{"formula": "InGa6Sb7", "sg": "P1", "case": "neutral missing Sb atom (site 4 of 4), 28-atom simulation cell", "xc": "HSE", "calculated highest occupied to lowest unoccupied eigenvalue gap [eV]": 0.000}
{"formula": "Be12Pd", "sg": "I4/mmm", "case": "neutral H interstitial defect, in the beryllium-rich limit, using a cell of 52 atoms", "xc": "HSE", "remark": "doubtful: it includes the strain energy of another functional's geometry", "energy of formation [eV]": 1.14}
{"formula": "BaS3", "sg": "Aea2", "case": "(100) surface plane, 6.8 Å thick film", "experiment": "BaS3 (P-421m): band gap = 2.51 eV (nanostructure, diffuse reflectance)", "xc": "HISS", "calculated energy band gap [eV]": 2.75}
{"formula": "MnAlSi", "sg": "P4/nmm", "xc": "optB86b-vdW", "density of electronic states g(E) within roughly 0.2 eV on either side of the Fermi level [states/eV per atom]": 0.545, "spin polarization near the Fermi level [%]": -56.84, "highest spin magnetic moment among all atomic sites [Bohr magnetons]": 1.572}
{"formula": "Ga6Te3SeS2", "sg": "Cm", "xc": "HSE12s", "calculated energy band gap [eV]": 1.80}
{"formula": "NaBiHf2O6", "sg": "R3", "case": "N on the O site (2-fold site), 1 in every 18 substituted", "xc": "HSE", "lattice parameter a [angstrom]": 5.688, "c lattice constant [angstrom]": 14.40, "mean dopant–neighbour distance over the 2 closest atoms [angstrom]": 2.145, "per-atom volume change ΔV/V0 [%]": 0.028}
{"formula": "Cr3Pt2Au3", "sg": "Cmmm", "xc": "r²SCAN", "remark": "not the ground state", "K0 [GPa]": 157}
{"formula": "Fe3Pt2", "case": "(001) film, about 9 Å thick ({100} on the underlying cubic axes)", "xc": "GGA-PBEsol", "lattice parameter a [angstrom]": 2.661, "mean distance to the closest neighbouring atom [angstrom]": 2.639, "vertical height h between the lowest and highest atoms [angstrom]": 7.475}
{"formula": "FeBi2F8", "sg": "C2/m", "case": "(110) surface plane, 11.5 Å thick film", "xc": "HSE", "surface formation energy [J/m^2]": 0.44}
{"formula": "Cs2US4", "sg": "I4/mmm", "case": "Ta on the U site, 1 in every 5 substituted", "xc": "GGA-PBEsol", "lattice parameter a [angstrom]": 5.104, "c lattice constant [angstrom]": 17.10, "mean dopant–neighbour distance over the 6 closest atoms [angstrom]": 2.436, "per-atom volume change ΔV/V0 [%]": -2.181}
{"formula": "HfNbV2C4", "sg": "R3m", "case": "B on the C site (site 8 of 8), 12.5% B-doped", "xc": "r2SCAN-L", "density of electronic states g(E) within roughly 0.4 eV on either side of the Fermi level [states/eV per atom]": 0.425}
{"formula": "rocksalt KH", "case": "neutral Cu interstitial defect, 32-atom simulation cell", "xc": "r²SCAN", "largest displacement of a host atom [angstrom]": 0.750}
{"formula": "Rb2TiF5", "sg": "Immm", "case": "(100) surface plane, 10.0 Å thick film", "xc": "GGA-PBEsol", "CBM depth below vacuum [eV]": 1.48}
{"formula": "Ba2CaScTi2O9", "sg": "P-3m1", "xc": "rMS-RPBEl", "average volume per atom [A^3/atom]": 13.3}
{"formula": "Sc4BiSe3", "sg": "Pmmm", "case": "neutral H interstitial defect, 32-atom host supercell, chemical potentials taken from the elemental phases", "xc": "DFT-LDA", "remark": "doubtful: it includes the strain energy of another functional's geometry", "energy of formation [eV]": -0.09}
{"formula": "KZnSb", "sg": "P6_3/mmc", "case": "(11-20) surface plane, 4.5 Å thick film", "xc": "GAM", "ionization potential [eV]": 3.49}
{"formula": "BaSbAsO6", "sg": "P312", "case": "(11-20) surface plane, 7.7 Å thick film", "xc": "DFT-LDA", "ionization potential [eV]": 6.77}
{"formula": "InGaAl4N2P4", "sg": "Cm", "xc": "PBEsol+D3(BJ)", "mh* (harmonic average over directions) [m0]": 0.526}
{"formula": "LaCoBN", "sg": "P4/nmm", "case": "(100) surface plane, 5.5 Å thick film", "xc": "HSEsol+SOC", "calculated energy band gap [eV]": 0.00}
{"formula": "Ta2NbW3Mo6", "sg": "Immm", "xc": "GGA-PBEsol", "remark": "without LO-TO splitting", "highest optical phonon frequency at Γ [1/cm]": 264}
{"formula": "BaZnBiSb", "sg": "I4/mmm", "case": "(100) surface plane, 9.1 Å thick film", "xc": "HSE", "calculated energy band gap [eV]": 0.00}
{"formula": "Co3NiAg2Al6", "sg": "I4mm", "xc": "HISS", "remark": "doubtful", "ΔH_mix relative to Co2AgAl3 (P4/mmm) and Ni2AgAl3 (P4/mmm) [meV atom⁻¹]": -113.9}
{"formula": "Eu4NiPtCu2Al8", "sg": "Cm", "xc": "HSE", "remark": "doubtful: it includes the strain energy of another functional's geometry", "ΔH_mix relative to Eu2PtCuAl4 (Amm2) and Eu2NiCuAl4 (Amm2) [meV atom⁻¹]": 1.537}
{"formula": "Mg2AgGa8", "sg": "Cmmm", "case": "Sn on the Ga site (site 3 of 3), 1 in every 24 substituted", "xc": "SOGGA", "density of electronic states g(E) within roughly 0.4 eV on either side of the Fermi level [states/eV per atom]": 0.358}